[PBE] Ta3N5(001) (Cmcm), 20.7 Å thick film: ionization potential = 4.80 eV [experiment: Ta3N5 (orthorhombic, Cmcm): ionisation energy = 6.2 eV (nanostructure, UPS)]
[LAK] Al2NP(11-20) (P3m1), 3.5 Å thick film: ionization potential = 6.00 eV
[r²SCAN] ε-MoO3, ultrathin sheet, 1 ML: ionization potential = 8.86 eV [experiment: MoO3 (Pnma): ionisation energy = 9.5 eV]
[PBEsol] SiGe5C6(10-10) (P31m), 14.3 Å thick film: ionization potential = 4.52 eV
[LDA] In2AlAs2Sb(100) (Imm2), 4.3 Å thick film: ionization potential = 5.27 eV
[PBEsol] alpha-GeTe(11-20), 4.2 Å thick film: ionization potential = 4.45 eV
[LDA] BN (Fmm2), sheet, 2 layers: ionization potential = 6.00 eV
[LDA] Janus SnSSe, ultrathin sheet, 1 ML (remark: doubtful): ionization potential = 6.15 eV
[WC] Tl3AsSe2S(010) (Cm), 4.8 Å thick film: ionization potential = 4.44 eV
[r2SCAN+D3(BJ)] BiTeI (P63mc), sheet, 2 layers (remark: doubtful): ionization potential = 5.32 eV
[HSE06] In2GaAsSb2 (P3m1), (11-20) surface, 4.5 Å film: ionization potential = 5.33 eV
[WC] hexagonal CdTe(10-10), 15.8 Å thick film: ionization potential = 5.28 eV [experiment: CdTe (phase not stated): ionisation energy = 5.78 eV (p-type, quoted as hole affinity)]
[PBE] InSb(110), 9.4 Å thick film: ionization potential = 4.57 eV [experiment: ionisation energy = 4.77 eV (single crystal, (110) face, 300 K, p-type, 5e14 cm-3, photoelectric emission)]
[r2SCAN+rVV10] WMoO4 (Cm), sheet, 2 layers: ionization potential = 6.71 eV
[PBEsol] wurtzite SiGe(10-10) (P6_3mc), slab thickness 16.9 Å, H-passivated: ionization potential = 4.26 eV
[PBEsol] AlTaO4(001) (C2/m), 12.3 Å thick film: ionization potential = 6.89 eV